Calculations on orthorhombic KTl2CrO3 (space group Pnma) with PBE+U yield a highest spin magnetic moment among all atomic sites of 2.910 μ_B. With DFT-PBE, we obtain for Ni6AlSn6 (space group P6/mmm) a highest spin magnetic moment among all atomic sites of 0.000 μ_B. With DFT (r2SCAN), we obtain for rhombohedral BaSr2Mn10O17 (space group R-3m) a highest spin magnetic moment among all atomic sites of 4.320 μ_B. Calculations on trigonal Cs2FeCoF6 (space group P-3m1) with DFT (r2SCAN) yield a highest spin magnetic moment among all atomic sites of 3.800 μ_B. As measured, unstrained CsMnI3 (P63/mmc) has an ordered moment of 3.7 μB (powder, for Mn, neutron diffraction). Calculations on hexagonal CsMnI3 (space group P63/mmc) (-1.2% (0001) biaxial strain) with DFT (r2SCAN) yield a highest spin magnetic moment among all atomic sites of 4.457 μ_B, a strain energy of 1.245 meV/atom and an average of the two in-plane principal stresses (tension taken as positive) of -0.393 GPa. Calculations on orthorhombic Co2HfO5 (space group Cmcm) with PBE+U yield a highest spin magnetic moment among all atomic sites of 3.080 μ_B. With PBE+U, we obtain for Sr2CrTeO6 (space group P-1) a highest spin magnetic moment among all atomic sites of 3.630 μ_B. Calculations on trigonal Ag2CoAl (space group P3m1) with LDA (VWN) (remark: doubtful) yield a highest spin magnetic moment among all atomic sites of 0.992 μ_B. In the lab, Ni2SiO4 (Pnma) shows an ordered moment of 2.03 μB (for Ni, 2 K, neutron powder diffraction). With HSEsol, we obtain for Ni2SiO4 (space group Fd-3m) (spins ferromagnetic) a highest spin magnetic moment among all atomic sites of 1.708 μ_B. With DFT (r2SCAN), we obtain for LiBaFeF6 (space group P-31c) a highest spin magnetic moment among all atomic sites of 4.290 μ_B. Calculations on tetragonal Ca4Ga2Mn2O11 (space group P4/mmm) with HSEsol (remark: not the ground state) yield a highest spin magnetic moment among all atomic sites of 2.484 μ_B. Calculations on rhombohedral Li8MnZnSi3 (space group R3c) with DFT-PBE yield a highest spin magnetic moment among all atomic sites of 3.540 μ_B.